First-principles data

When IPtSr2 (P21/m) is calculated with r²SCAN+rVV10, the atomic volume is 32 Å³ per atom.

We ran r²SCAN+rVV10 on C21H21NO (P1) and found that its atomic volume is 9 Å³ per atom. In the lab, it shows a volume of 9.64 Å³/atom (293 K, diffraction).

When C12H12N2O5 (P-1) is calculated with r²SCAN+rVV10, the atomic volume is 9 Å³ per atom.

We ran r2SCAN meta-GGA on AmO5Ra4 (I4) and found that its atomic volume is 22 Å³ per atom.

When Ga2La6Si (Immm) is calculated with r2SCAN meta-GGA, the atomic volume is 31 Å³ per atom.

We ran r²SCAN+rVV10 on AgBa4I2Tl (P2/m) and found that its atomic volume is 44 Å³ per atom.

We ran r2SCAN meta-GGA on alpha-dizinc pyrophosphate and found that its atomic volume is 11 Å³ per atom. Measurements on Zn2P2O7 (C2/c) find a volume of 11.02 Å³/atom (350 K, diffraction).

When LiCu5Br6 (P3m1) is calculated with r²SCAN+rVV10, the atomic volume is 22 Å³ per atom.

When Ag3CoSc4 (P4/mmm) is calculated with r2SCAN meta-GGA, the atomic volume is 19 Å³ per atom.

We ran r²SCAN+rVV10 on AtSSr (C2/m) and found that its atomic volume is 37 Å³ per atom.

When Mo4Nb3Ta2 (P-3m1) is calculated with r2SCAN meta-GGA, the atomic volume is 17 Å³ per atom.

We ran r²SCAN+rVV10 on FrGa3I8 (C2/m) and found that its atomic volume is 46 Å³ per atom.

When Au2Mg7Pt2 (Imm2) is calculated with r2SCAN meta-GGA, the atomic volume is 18 Å³ per atom.

We ran r2SCAN meta-GGA on BaBiMgO6Sr (F-43m) and found that its atomic volume is 14 Å³ per atom.

When Se2SnSr (P21/c) is calculated with r²SCAN+rVV10, the atomic volume is 29 Å³ per atom.

When HgPbS2 (R-3m) is calculated with r²SCAN+rVV10, the atomic volume is 32 Å³ per atom.

We ran r2SCAN meta-GGA on Sr2MgRh3Zn4 (P-4m2) and found that its atomic volume is 20 Å³ per atom.

We ran r2SCAN meta-GGA on LaO6Tl3 (P21/m) and found that its atomic volume is 14 Å³ per atom.

We ran r²SCAN+U on F8NpRb2 (I4/mmm) and found that its atomic volume is 22 Å³ per atom.

We ran r2SCAN meta-GGA on CsMgNaO2 (C2/c) and found that its atomic volume is 17 Å³ per atom.

We ran r²SCAN+rVV10 on ReS2O9Cl (P-1) and found that its atomic volume is 15 Å³ per atom.

When O6PuRb3Sr2 (C2/m) is calculated with r2SCAN meta-GGA, the atomic volume is 19 Å³ per atom.

When Cl2F4ReTl2 (C2/m) is calculated with r²SCAN+rVV10, the atomic volume is 20 Å³ per atom.

When Fe3MnO16P4 (Pm) is calculated with r²SCAN+U, the atomic volume is 11 Å³ per atom.